Computed values

| Formula | Space group | Case | expt. | Method | Volume [Å³ per atom] |
|---|---|---|---|---|---|
| Pb2 S1 Se2 Sn2 Te1 | Cm | +1% (001) biaxial strain | - | DFT-HSE06 | 29 |
| Cd1 O6 Pb1 Te1 | P312 | - | - | r2SCAN+rVV10 | 13 |
| Al1 Br1 Cl1 I1 | P2_1/m | - | - | HSE06+D3 | 41 |
| HgZn2S3 (mercury zinc sulfide) | P6_3mc | - | - | DFT-r2SCAN | 22 |
| As1 Ca1 Ge1 Pd2 | Fmm2 | - | - | DFT-PBEsol | 18 |
| In3 Na3 S2 Se4 | C2/m | - | - | SOGGA11 | 24 |
| chalcopyrite ZnGeSb2 | - | - | - | DFT (LDA) | 27 |
| BaGaAlSe4 | P4/nbm | -0.75% biaxial strain in the (001) plane | - | DFT-PBEsol | 28 |
| Au1 P1 S2 | Pm | +1% (100) biaxial strain | - | rVV10 | 23 |
| Rb4Ta3NbO12 (rubidium tantalum niobium oxide) | Im-3m | - | - | vdW-DF2 | 14 |
| Sc3C2 (scandium carbide) | R-3m | - | - | HISS | 17 |
| C1b MnRhSb | - | - | volume = 19.34 Å³/atom (diffraction) | DFT-PBEsol | 18 |
| As2 S1 Se2 | R-3m | +1.5% (0001) biaxial strain | - | vdW-DF-cx | 22 |
| intermetallic Sc2HfCu | P4/mmm | uniaxially strained by +1% along [001] | - | BEEF-vdW | 20 |
| intermetallic CoPdNi4 | P3m1 | - | - | EAM (force field) | 12 |
| MgSn5 | R32 | - | - | DFT-r2SCAN | 26 |
| C1 Ge3 Si2 | I-4m2 | - | - | DFT-r2SCAN | 18 |
| V2Ni | P-3m1 | - | - | DFT-r2SCAN | 12 |
| AcCuF6 (actinium copper fluoride) | C2/m | under an applied pressure of 2.5 GPa | - | SevenNet-0 (machine-learned potential) | 13 |
| intermetallic TiW6 | R-3m | - | - | vdW-DF2 | 17 |
| C1 Hf1 N3 Zr3 | I4mm | - | - | DFT-HSE06 | 12 |
| Ca2LaInN (calcium lanthanum indium nitride) | P4/mmm | - | - | DFT-HSE06 | 25 |
| Cl2 Hf1 I4 K2 | C2/m | uniaxially strained by -1.2% along [001] | - | DFT-r2SCAN | 38 |
| lonsdaleite germanium | - | -1.2% (11-20) biaxial strain | unstrained Ge (Fd-3m): volume = 22.63 Å³/atom (298 K, diffraction) | AM05 | 23 |
| tetrabromogermane (GeBr4) | I-42m | - | GeBr4 (P21/c): volume = 34.68 Å³/atom (93 K, diffraction) | r2SCAN+D3(BJ) | 35 |
| Sc3YAl2N6 | P-3m1 | - | - | DFT-PBEsol | 11 |
| CsAuHgTe2 (cesium gold mercury telluride) | Cmme | - | - | DFT-r2SCAN | 38 |
| S2 Sc2 Te1 | Cc | - | - | DFT-PBEsol | 23 |
| As2 Sb1 Zn1 | Cm | - | - | PET-OMAD-S (machine-learned potential) | 22 |
| As1 Ga1 In1 P1 | Pmm2 | uniaxially strained by -2.4% along [001] | - | DFT-r2SCAN | 24 |
| intermetallic TiNbAu | P4/nmm | - | - | DFT (LDA) | 16 |
| PtIn2 | Fm-3m | +2.25% uniaxial strain along [110] | unstrained PtIn2 (Fm-3m): volume = 21.37 Å³/atom (diffraction) | DFT-r2SCAN | 22 |